DFT results

BaCaV2Ni2Sb4 (space group No. 21) by PET-OMat-S (machine-learned potential) => volume per atom 23.7 Å3/atom
RbSrMg4 (space group No. 216) by r2SCAN => volume per atom 33.8 Å3/atom
WC-type zirconium monosulfide by PET-OMAD-S (machine-learned potential) => volume per atom 17.3 Å3/atom; vs measured: ZrS (P4/nmm): volume 19.88 Å³/atom (diffraction)
BaNiGe (space group No. 129) by r2SCAN => volume per atom 28.2 Å3/atom; vs measured: BaNiGe (Pnma): volume 25.03 Å³/atom (293 K, diffraction)
CaMgGa3 (space group I-4m2) by r2SCAN => volume per atom 20.6 Å3/atom
TeSe3O (space group P1), +1% biaxial strain in the (010) plane by HSE06 => volume per atom 29.7 Å3/atom
cadmium(II) oxide (space group No. 160) by PBE0 => volume per atom 16.3 Å3/atom; vs measured: CdO (Fm-3m): volume 12.95 Å³/atom (diffraction)
Ga2AlP3 (space group I-4m2) by AM05 => volume per atom 20.6 Å3/atom
Ta3MoGeP3 (space group No. 38) by PET-OMAD-S (machine-learned potential) => volume per atom 15.5 Å3/atom
Hf2TaAu (space group No. 123) by r2SCAN => volume per atom 19.6 Å3/atom
Al2AgCu5 (space group P4/mmm) by EAM (force field) => volume per atom 14.0 Å3/atom
FrNiH (space group No. 63) by HSE06 => volume per atom 24.5 Å3/atom